Computed values

monoclinic LiMnF$_4$ (P2$_1$/c), (010) face, 9.3 Å thin film by PBEsol+DMFT => largest lasting moment of a d shell in the paramagnet 3.927 μB, largest instantaneous moment of a d shell 3.980 μB
tetragonal KCaP (P4/nmm) by MACE-MPA-0 (machine-learned potential) => volume 30.8 Å³/atom
orthorhombic AgHS (Ama2), P$_{S}$, sublattice concentration 1/8 by DFT (r2SCAN) => lattice constant a 6.117 Å, lattice constant b 6.025 Å, lattice constant c 5.762 Å, mean distance from the doped site to its nearest neighbour 1.417 Å, change in volume per atom -0.779 %
tetragonal ordered Hf$_{0.5}$Zr$_{0.5}$Au (P4mm) by OFR2 => calculated band gap 0.00 eV
orthorhombic Ta$_3$N$_5$ by DFT (r2SCAN) => lattice constant a 3.880 Å, lattice constant b 10.28 Å, lattice constant c 10.31 Å, density 9.902 g/cm³, mean distance to the nearest neighbour 1.998 Å, mean distance from Ta to its 6 nearest neighbours 2.090 Å; vs experimental value: a = 3.886, b = 10.212, c = 10.262 Å (diffraction, on the paper's own axes), density 9.85 g/cm³
tetragonal Li$_2$PbGeSe$_4$ (I$\bar{4}$2m), (100) face, 10.3 Å thin film by WC => electron affinity 4.08 eV
PdSnSe$_3$, P$_{Se}$ (next to 3 Pd) in a sheet, sublattice concentration 1/12 by DFT (r2SCAN) => substitution energy 0.42 eV
trigonal HfTa$_3$Mn$_8$ (P3m1) by DFT-PBEsol => density of states within about 0.4 eV of the Fermi level 1.377 states/eV per atom, spin polarisation near the Fermi level 1.79 %, largest spin moment on one atom 0.500 μB
orthorhombic Nb$_5$Ir$_7$ (Pmm2), neutral V$_{Ir}$ (site 3 of 5), in the iridium-rich limit, using a cell of 24 atoms by hybrid DFT (HSE06) (remark: doubtful: it includes the strain energy of another functional's geometry) => formation energy 2.86 eV
orthorhombic Ba$_2$CuGeSi$_2$ (Fmmm), neutral V$_{Ge}$, 24-atom simulation cell by DFT (r2SCAN) => mean outward shift of the defect site's first shell of neighbours 0.191 Å, largest shift of a host atom 0.409 Å
Fe2P-type Pd$_2$Ge by DFT (LDA) => density of states within about 0.4 eV of the Fermi level 0.232 states/eV per atom
MnFeAl$_2$, film, in (110) orientation,, thickness ~8 Å, In replacing the outermost Al atoms by hybrid DFT (HSE06) => calculated band gap 0.00 eV
monoclinic Ca$_2$IrRhSi$_2$ (P2$_1$/m) by MACE-MPA-0 (machine-learned potential) => elastic Debye temperature 333.9 K
tetragonal Ti$_8$Ta (I4/mmm) by EAM (force field) (remark: without LO-TO splitting) => highest zone-center phonon frequency 244 cm-1
tetragonal V$_7$Si (I4/mmm) by DFT (LDA) => density of states within about 0.2 eV of the Fermi level 1.392 states/eV per atom
monoclinic Ga$_2$Si$_2$O$_7$ (P2$_1$/c), (010) face, 4.7 Å thin film by r²SCAN+D3(BJ) => ionization energy 7.81 eV
trigonal Li$_{14}$Cu$_2$O$_9$ (P$\bar{3}$) by hybrid DFT (HSE06) => net magnetic moment 0.08 μB/atom
tetragonal Nb$_5$CrMn$_4$ (P4/mmm), (110) face, 8.6 Å thin film by DFT (r2SCAN) => net magnetic moment 0.54 μB/atom
InGa3N2As2 (Cm), (010) surface, 3.6 Å film by r²SCAN+D3(BJ) => surface energy 0.11 J/m2
tetragonal ordered Mg$_{0.5}$Zn$_{0.5}$Rh (P4/mmm), neutral Rh$_{Mg}$, supercell size: 32 atoms, reference: pure elements by PET-OMAD-S (machine-learned potential) => formation energy 1.24 eV
triclinic In$_5$AlP$_4$Sb$_2$ (P1), As$_{P}$ (site 2 of 4), sublattice concentration 1/8 by vdW-DF-C09 => calculated gap between filled and empty levels 0.142 eV
tetragonal ordered Fe$_2$Ga$_{0.5}$Al$_{2.5}$ (P4/mmm), In$_{Ga}$, sublattice concentration 1/4 by GAM (remark: doubtful: it includes the strain energy of another functional's geometry) => substitution energy 2.10 eV
tetragonal Ba$_2$MgAg$_3$Zn$_4$ (P$\bar{4}$m2), neutral Zn$_{i}$, supercell size: 30 atoms, reference: pure elements by PET-OMAD-S (machine-learned potential) => formation energy 0.49 eV
monoclinic Fe$_2$PdNi$_6$ (C2/m), (001) face, 14.3 Å thin film by DFT (r2SCAN) => work function 4.41 eV
rhombohedral GeAs$_2$Te$_4$ (R$\bar{3}$m), Te-site vanadium (3-fold site), sublattice concentration 1/16 by LAK (remark: doubtful: the moment doesn't fit the electron count, so bands are partly filled on this k-mesh) => net spin moment of the cell 2.726 μB, largest spin moment on one atom 2.359 μB
In3Al2P4As (Imm2), (010) surface, 8.1 Å film by hybrid DFT (HSE06) => ionization energy 5.63 eV
tetragonal Pd$_5$Au$_2$Te (I4/mmm), (100) face, 4.1 Å thin film by PET-OMAD-S (machine-learned potential) => surface energy 1.32 J/m2
rhombohedral CoNi$_2$Al$_2$ (R$\bar{3}$m), (10$\bar{1}$1) face, 9.1 Å thin film by EAM (force field) (remark: doubtful: the cells may differ in a second way, such as a distortion that only some of them made, so their differences needn't come from the stated change) => surface energy 2.28 J/m2
tetragonal LaCuAuGe$_2$ (I$\bar{4}$m2) by HISS => density of states within about 0.4 eV of the Fermi level 0.209 states/eV per atom
hexagonal U$_3$Fe$_2$PtGa$_3$ (P$\bar{6}$) by DFT (LDA) (remark: doubtful) => formation energy -0.32 eV/atom
Mg3Y3Rh2Zn (P31m), Hf substituting for Y, 1 in 9 by GAM => density of states within about 0.4 eV of the Fermi level 0.670 states/eV per atom
K2O4OsRb(100) surface (I-4m2, tetragonal), 9.5 Å slab by MACE-MPA-0+D3(BJ) (machine-learned potential) => surface energy 0.76 J/m2